{"formula": "lead(II) oxide", "sg": "P4̄3m, cubic", "xc": "HSE06", "computed lowest direct bandgap [eV]": 1.84, "observed": "PbO (P4/nmm): smallest direct gap 2.84 eV (300 K, optical absorption)"}
{"formula": "Ag₅SbS₄", "sg": "Cmc2₁, orthorhombic", "xc": "r2SCAN+rVV10", "density ρ [g/cc]": 6.38, "energy above the convex hull of competing phases [meV per atom]": 6, "cohesive energy [eV/atom]": 3.27, "observed": "density 6.25 g/cm³ (stephanite, orthorhombic)"}